{"compound": "B2 cobalt aluminide", "method": "PBE", "volume [Å³ per atom]": 11.6}
{"compound": "Pb₃Y", "space_group": "#221", "experiment": "volume = 27.89 Å³/atom (diffraction)", "method": "r2SCAN", "volume [Å³ per atom]": 28.7}
{"compound": "WTaS₄", "space_group": "#164", "method": "PBE+D3(BJ)", "volume [Å³ per atom]": 18.1}
{"compound": "CoRh", "space_group": "#187", "system": "-1% (0001) biaxial strain", "method": "PBE", "volume [Å³ per atom]": 12.7}
{"compound": "Nb (niobium metal)", "experiment": "volume = 18.56 Å³/atom (diffraction)", "method": "r2SCAN", "volume [Å³ per atom]": 18.3}
{"compound": "Ti2SeS", "space_group": "Imm2", "system": "-1.5% biaxial strain in the (100) plane", "method": "PET-OMAD-S (machine-learned potential)", "volume [Å³ per atom]": 15.1}
{"compound": "PtPb2", "space_group": "I4/mmm", "method": "PBE+D3(BJ)", "volume [Å³ per atom]": 24.1}
{"compound": "AlGa₄InP₆", "space_group": "#156", "method": "PBE", "volume [Å³ per atom]": 21.7}
{"compound": "W₃Ta₂CN₄", "space_group": "#187", "system": "-2% (112̄0) biaxial strain", "method": "r2SCAN", "volume [Å³ per atom]": 10.3}
{"compound": "NbP", "space_group": "I41md", "system": "-0.5% biaxial strain in the (001) plane", "method": "MACE-MPA-0 (machine-learned potential)", "volume [Å³ per atom]": 15.5}
{"compound": "SnWO5", "space_group": "Pmc21", "system": "+1% uniaxial strain along [001]", "method": "MACE-MPA-0 (machine-learned potential)", "volume [Å³ per atom]": 17.5}
{"compound": "Sr2ScTaO6", "space_group": "P4/mmm", "method": "LDA", "volume [Å³ per atom]": 12.8}
{"compound": "AlY₄N₅", "space_group": "#166", "method": "PBE", "volume [Å³ per atom]": 13.5}
{"compound": "SnSiGeO6", "space_group": "P1", "system": "-4.5% biaxial strain in the (001) plane", "method": "PET-OMat-S (machine-learned potential)", "volume [Å³ per atom]": 14.2}
{"compound": "TiAl₂SrO₆", "space_group": "#155", "system": "P = 3 GPa", "method": "MACE-MPA-0 (machine-learned potential)", "volume [Å³ per atom]": 10.2}
{"compound": "ordered Sn₀.₅Ge₀.₅O₂", "space_group": "#65", "method": "PBE", "volume [Å³ per atom]": 11.2}
{"compound": "ordered In₀.₄Ga₀.₄Al₀.₂P", "space_group": "#160", "system": "-3.6% (0001) biaxial strain", "method": "PET-OMat-S (machine-learned potential)", "volume [Å³ per atom]": 21.8}
{"compound": "La₃Si₂N₃O₄", "space_group": "#71", "system": "+0.75% (001) biaxial strain", "method": "MACE-MPA-0 (machine-learned potential)", "volume [Å³ per atom]": 12.2}
{"compound": "SnMoS4", "space_group": "P-6m2", "system": "at 0.5 GPa", "method": "PBE+D3(BJ)", "volume [Å³ per atom]": 19.2}
{"compound": "ordered Ge₀.₂₅Si₀.₇₅O₂", "space_group": "#47", "system": "+0.8% (001) biaxial strain", "method": "vdW-DF-cx", "volume [Å³ per atom]": 8.5}
{"compound": "CdTeO₄ (cadmium tellurate)", "space_group": "#216", "system": "P = 1.5 GPa", "method": "r2SCAN", "volume [Å³ per atom]": 30.5}
{"compound": "LaTaO₄ (lanthanum tantalate)", "space_group": "#36", "experiment": "volume = 13.63 Å³/atom (diffraction)", "method": "MACE-MPA-0 (machine-learned potential)", "volume [Å³ per atom]": 14.1}
{"compound": "vacancy-ordered double perovskite K2PtBr6", "space_group": "Fm-3m", "experiment": "volume = 30.80 Å³/atom (diffraction)", "method": "MACE-MPA-0 (machine-learned potential)", "volume [Å³ per atom]": 33.6}
{"compound": "ordered CdMnSe₀.₅Te₁.₅", "space_group": "#156", "method": "WC", "volume [Å³ per atom]": 24.5}